compound  space group  theory  longitudinal sound speed in the polycrystalline material [km s⁻¹]  vt (polycrystal) [km s⁻¹]  θD from the mean sound velocity [K]  measured
SrSi2  P4132  DFT-PBEsol  5.435  2.950  345.3  Debye temperature = 380 K (polycrystal, from elastic constants, quoted from Hashimoto et al.)
NaCl  -  SevenNet-0 (machine-learned potential)  4.570  2.563  298.6  longitudinal speed of sound = 4.55 km/s (halite, isotropic polycrystal average), transverse speed of sound = 2.605 km/s (rock salt, 295 K, Hill average of measured single-crystal constants, ultrasonic pulse), Debye temperature = 321 K (from elastic constants)
Cu₃Ni  #221  PET-OMat-S (machine-learned potential)  5.110  2.550  377.6  -
LiCdF₃  #221  PET-MAD-S 1.6 (machine-learned potential)  5.251  2.889  446.9  -
fluorite-type PtAl₂  #225  PET-OMat-S (machine-learned potential)  4.506  1.599  207.9  -
C15 CaNi₂  -  PET-OMat-S (machine-learned potential)  5.120  2.740  366.5  -
κ-Co₃AlC  -  SevenNet-0 (machine-learned potential)  6.934  3.413  524.1  -
TiN  -  SevenNet-0 (machine-learned potential)  9.566  5.198  811.9  longitudinal speed of sound = 9.4 km/s (Brillouin scattering), transverse speed of sound = 5.72 km/s (Brillouin scattering), Debye temperature = 650 K